Calculated properties

FeCr2S4 (space group Fd-3m) by HSEsol -> maximum site-projected spin moment 3.220 μB [expt.: ordered moment 3.69 μB (for Fe, at 4 K, by neutron diffraction, on a powder)]
alpha-Ge₃N₄, neutral vacancy on the nitrogen sublattice (site 3 of 4), 28-atom supercell by DFT-PBEsol (remark: doubtful: differences from other cells or methods may come from unequal k-meshes, smearings or other settings) -> maximum site-projected spin moment 0.060 μB
W₂CuNa₂O₈ (space group No. 2) by DFT-PBE (remark: doubtful) -> maximum site-projected spin moment 0.601 μB
VZrF₆ (space group No. 139) by r2SCAN+rVV10 -> maximum site-projected spin moment 2.202 μB
ZnCuO₂, (110) thin film, ~8 Å thick ({110} of the parent tetragonal lattice), outermost Cu replaced by Ge by HSE03 -> maximum site-projected spin moment 0.705 μB
orthorhombic CrB, (001) face, 14.5 Å thick film by DFT-PBEsol (remark: doubtful: differences from other cells or methods may come from unequal k-meshes, smearings or other settings) -> maximum site-projected spin moment 1.093 μB
MgCoGeO4 (space group Imma) by PBE+U -> maximum site-projected spin moment 2.722 μB
epsilon-FeSi, (001) face, 4.4 Å thick film by DFT-PBEsol -> maximum site-projected spin moment 1.855 μB
TiBrCl (space group P4/nmm), (100) surface, 4.6 Å film by DFT-HSE06 -> maximum site-projected spin moment 1.603 μB
CrGaS2Br2 (space group Pmm2) by DFT (LDA) -> maximum site-projected spin moment 2.669 μB
Cr₄AlCuS₈ (space group No. 119), nickel at the chromium position, 1 out of 8 by DFT-PBE -> maximum site-projected spin moment 2.652 μB
AgGdS₂ (space group No. 160), (11-20) face, 8.8 Å thick film by DFT-PBE -> maximum site-projected spin moment 6.784 μB